Q: What does r²SCAN give for tetragonal PbFI (space group P4/nmm, #129)?
A: The volume is 28 Å³/atom.
In the lab, it shows a volume of 26.33 Å³/atom (293 K, diffraction).